Crystal, Symmetry, Case, Method, V/N [Å^3/atom], experimental value
GdScO3, P3m1, -, MACE-MPA-0+D3(BJ) (machine-learned potential), 12.7, GdScO3 (Pnma): volume 12.47 Å³/atom (diffraction)
Au4NF, I-4m2, -, PET-MAD-S 1.6 (machine-learned potential), 17.0, -
tetragonal Hf3ZrO8, P-4m2, "(001) biaxial strain, ε = -1%", DFT-PBE, 11.2, -
trigonal HgCd7S6Te2, P3m1, "(0001) biaxial strain, ε = -1%", PBE+D3(BJ), 26.7, -